DFT results

With LDA (VWN), we obtain for trigonal GeSc₄Te₇ (P3̄m1, #164) (biaxial ε∥ = -0.8%, (0001) plane) a calculated band-gap energy of 0.31 eV.
Calculations on rhombohedral lead metastannate (R3c, #161) with PBE (remark: doubtful: the cells may differ in a second way, such as a distortion that only some of them made, so their differences needn't come from the stated change) yield a calculated band-gap energy of 1.38 eV. Measurements on PbSnO3 (Fd-3m) find a band gap of 2.8 eV (powder, UV-vis diffuse reflectance).
With PBE0, we obtain for BN (F-43m) (+2% biaxial strain in the (001) plane) a calculated band-gap energy of 6.07 eV. In the lab, unstrained BN (cubic, F-43m) shows a band gap of 6.1 eV.
With PBE, we obtain for K2AuInBr6 (Fm-3m) a calculated band-gap energy of 0.00 eV.
With PBE, we obtain for rhombohedral Ge₃Si₇ (R3m, #160) (biaxial ε∥ = +1.6%, (010) plane) a calculated band-gap energy of 0.30 eV. In the lab, Si0.7Ge0.3 (alloy, amorphous) shows an optical gap of 1.55 eV (film, hydrogenated (a-Si1-xGex:H), glow discharge).
With PBE+D3, we obtain for CdHgI4 (P-4m2) (-2.25% biaxial strain in the (001) plane, other dimensions held) a calculated band-gap energy of 1.51 eV.
With HSE06@PBE, we obtain for cubic lutetium pyrosilicate (Fd3̄m, #227) (-1% uniaxial deformation along [110]) a calculated band-gap energy of 7.18 eV. As measured, unstrained Lu2Si2O7 (C2/m) has an optical gap of 7.15 eV (10 K, exciton peak in synchrotron VUV luminescence excitation).
Calculations on TaVO5 (Pm) with HSE06 yield a calculated band-gap energy of 2.16 eV.